{"formula": "Y2In", "sg": "P63/mmc", "experimental value": "volume 28.26 Å³/atom (diffraction)", "xc": "SevenNet-0 (machine-learned potential)", "average volume per atom [Å³ per atom]": 28.7}
{"formula": "α-Hf", "experimental value": "volume 22.35 Å³/atom (diffraction)", "xc": "PBE", "average volume per atom [Å³ per atom]": 22.4}
{"formula": "TaPbS2", "sg": "P63/mmc", "xc": "PET-MAD-S 1.6 (machine-learned potential)", "average volume per atom [Å³ per atom]": 22.1}
{"formula": "GeSnSSe", "sg": "P4/mmm", "xc": "PBE", "average volume per atom [Å³ per atom]": 24.2}
{"formula": "NiCu", "sg": "P-3m1", "xc": "PBE", "average volume per atom [Å³ per atom]": 11.4}
{"formula": "α-NiS", "sg": "P63/mmc", "experimental value": "volume 13.71 Å³/atom (300 K, diffraction)", "xc": "RPBE", "average volume per atom [Å³ per atom]": 13.8}
{"formula": "FeCoB2", "sg": "Pmn21", "xc": "SevenNet-0 (machine-learned potential)", "average volume per atom [Å³ per atom]": 7.8}
{"formula": "hexagonal TaB2", "experimental value": "volume 8.90 Å³/atom (diffraction)", "xc": "LAK", "average volume per atom [Å³ per atom]": 9.3}
{"formula": "fluorite-type SrF2", "experimental value": "volume 16.26 Å³/atom (diffraction)", "xc": "PBE", "average volume per atom [Å³ per atom]": 16.8}
{"formula": "In2AlGaAsSb3", "sg": "Pmm2", "case": "1 + 1 superlattice", "xc": "MACE-MPA-0+D3(BJ) (machine-learned potential)", "average volume per atom [Å³ per atom]": 29.9}
{"formula": "CsInCl3", "sg": "Fm-3m", "xc": "PET-OMAD-S (machine-learned potential)", "average volume per atom [Å³ per atom]": 32.2}
{"formula": "Zn4Se2TeS", "sg": "Pm", "case": "2 + 2 superlattice", "xc": "Stillinger-Weber (force field)", "average volume per atom [Å³ per atom]": 23.5}